gallium nitride, two-dimensional structure | DFT-PBE | calculated min. direct gap: 2.474 eV
NaTlZn$_2$F$_6$ (sodium thallium zinc fluoride) (Pmm2, no. 25), pressure: 7.5 GPa | HSE06@PBE | calculated min. direct gap: 5.599 eV
WSSe (Pm, no. 6), -3.6% biaxial strain parallel to (001), zero out-of-plane strain | HSE06@PBE | calculated min. direct gap: 1.405 eV; vs observed: WSSe (alloy, P63/mmc): optical gap 1.77 eV (1 layer, micro-photoluminescence peak)
cubic SrTiO3 (Pm-3m) | DFT-HSE06 | calculated min. direct gap: 3.548 eV; vs observed: smallest direct gap 3.85 eV (spectroscopic ellipsometry at room temperature)